Task: estimate the DFT (r2SCAN) result for AgPt$_6$Hf (R$\bar{3}$m, #166).
Answer: shear elastic modulus 78 GPa and Young's modulus 210 GPa

Q: What does DFT (r2SCAN) give for CsPd2As2 (Pnma)?
A: The average volume per atom is 28.9 Å³ per atom.

Task: estimate the DFT (r2SCAN) result for Au$_2$Re$_2$TaTi$_2$ (I4/mmm, #139).
Answer: K$_0$ 221 GPa

Q: What does hybrid DFT (HSE06) give for Mg3In6SnTe6I8 (P3m1)?
A: The computed smallest direct gap is 1.58 eV and the computed electronic band gap E$_g$ with SOC included is 1.37 eV.

Task: estimate the DFT (r2SCAN) result for Pd$_3$NaGe$_2$ (Imma, #74).
Answer: E$_{form}$ -0.50 eV per atom

Task: estimate the DFT (r2SCAN) result for Pd$_{16}$Ta$_3$Ti$_9$ (P4/mmm, #123).
Answer: decomposition energy (negative if stable) 24 meV per atom and N(E$_F$) 0.72 per eV per atom

Task: estimate the DFT (r2SCAN) result for the (120) surface of HgZn4S5 (I-4).
Answer: ionization energy 6.21 eV

Task: estimate the DFT (r2SCAN) result for VBa$_2$KO$_5$ (I4/mcm, #140).
Answer: E$_{form}$ -2.79 eV per atom

Task: estimate the hybrid DFT (HSE06) result for Tm$_2$GeO$_5$ (Pnma, #62) (remark: 4f moments left out).
Answer: net spin moment 0.00 μ_B/atom

Task: estimate the r2SCAN+D4 result for a La$_3$N$_2$F$_2$(0001) slab (R$\bar{3}$m, #166).
Answer: E$_{vac}$ − E$_F$ 2.90 eV

Task: estimate the DFT (r2SCAN) result for Ru$_4$HfGe$_2$ (P4$_2$/mnm, #136).
Answer: K$_0$ 230 GPa

Q: What does hybrid DFT (HSE06) give for Ba$_3$K$_2$O$_4$ (R$\bar{3}$m, #166)?
A: The computed smallest direct gap is 3.80 eV and the computed electronic band gap E$_g$ with SOC included is 3.52 eV.

Task: estimate the DFT (r2SCAN) result for Mg$_2$As$_2$O$_7$ (P2$_1$/c, #14).
Answer: computed smallest direct gap 4.18 eV

Task: estimate the r2SCAN+rVV10 result for TlSiTe$_2$ (I$\bar{4}$2m, #121).
Answer: shear elastic modulus 8 GPa and Young's modulus 20 GPa

Q: What does DFT (r2SCAN) give for the (211) surface of BeGa2GeAs4 (I-42m)?
A: The surface formation energy is 0.86 J/m^2.

Q: What does DFT (PBEsol) give for B$_3$AsO$_6$ (P2$_1$2$_1$2$_1$, #19)?
A: The E$_{form}$ is -2.10 eV per atom.

Q: What does hybrid DFT (HSE06) give for MoY$_2$N$_4$ (Pnma, #62)?
A: The average volume per atom is 15.2 Å³ per atom.

Q: What does hybrid DFT (HSE06) give for Ti$_8$La$_7$Sb$_8$AsO$_{48}$ (P1, #1)?
A: The density is 5.47 g/cc and the decomposition energy (negative if stable) is 34 meV per atom.

Task: estimate the DFT (r2SCAN) result for AlNb$_2$Sc$_2$C$_2$Cl (P6$_3$/mmc, #194).
Answer: average volume per atom 14.9 Å³ per atom

Q: What does r2SCAN+rVV10 give for Zn$_{21}$K$_2$Se$_{22}$ (P1, #1)?
A: The K$_0$ is 59 GPa.

Task: estimate the DFT (r2SCAN) result for TiKON (Pbca, #61).
Answer: average volume per atom 16.4 Å³ per atom

Q: What does DFT (r2SCAN) give for Ga$_3$La$_2$ (Cmcm, #63)?
A: The net spin moment is 0.00 μ_B/atom.

Task: estimate the DFT (r2SCAN) result for a CrB-type AlZr(041) slab (Cmcm, #63).
Answer: surface formation energy 1.95 J/m^2

Task: estimate the hybrid DFT (HSE06) result for Bi$_8$La$_{10}$O$_{27}$ (P1, #1).
Answer: lowest antisite pair formation energy 0.59 eV

Task: estimate the r2SCAN+rVV10, against HSE06's band edges result for interstitial H in Nb2Te3SeI4 (P1).
Answer: defect donor level below the conduction band edge 0.76 eV, acceptor transition level relative to the valence band maximum 0.65 eV and deepest defect level measured from the nearest band edge 0.65 eV

Task: estimate the DFT (r2SCAN) result for TaV4C5 (I4/m).
Answer: density 7.83 g/cc, decomposition energy (negative if stable) 88 meV per atom, E$_{coh}$ 7.01 eV per atom and N(E$_F$) 0.54 per eV per atom

Task: estimate the DFT (r2SCAN) result for a NiY$_2$Sb$_2$(001) slab (P$\bar{4}$m2, #115) (remark: on (001), next to Sb and Y).
Answer: r2SCAN E$_{act}$ for surface dissociation of H$_2$ (gas-phase initial state) 1.12 eV, dissociation barrier of adsorbed H$_2$ (r2SCAN) 1.27 eV, r2SCAN TS energy for H$_2$ dissociation relative to the gas-phase molecule and clean surface 1.12 eV and E$_{FS}$(H$_2$ dissociation, adjacent fragments, r²SCAN) 1.06 eV

Task: estimate the DFT (r2SCAN) result for Ni$_{12}$Ta$_3$Ti (P4/mmm, #123).
Answer: degree of current spin polarization (negative when minority-spin dominated) 0.00 %, minimum plasma frequency over all directions 3.93 eV, max. eigenvalue of the ω$_p$ tensor 4.10 eV, product of bulk resistivity and electron mean free path 13.7 10⁻¹⁶ Ω m², ρλ along the best axis 13.1 10⁻¹⁶ Ω m² and ρ$_{0λ}$ along the worst transport axis 15.2 10⁻¹⁶ Ω m²

Q: What does DFT (r2SCAN) give for double perovskite WMgBa$_2$O$_6$ (Fm$\bar{3}$m, #225)?
A: The K$_0$ is 136 GPa.
Measurements on it find a bulk modulus of 137 GPa (powder, high-pressure equation of state).

Q: What does DFT (r2SCAN) give for the (110) surface of BaGeAs2O6 (Pa-3) (remark: perhaps lowered by a distortion)?
A: The surface formation energy is 0.47 J/m^2.

Q: What does r2SCAN+rVV10 give for Cs$_8$HO$_3$ (R$\bar{3}$m, #166)?
A: The computed band gap E$_g$ is 0.00 eV.

Q: What does DFT (r2SCAN) give for a NiGe$_2$(201) slab (Cmce, #64) (nonmagnetic calculation)?
A: The surface formation energy is 0.84 J/m^2.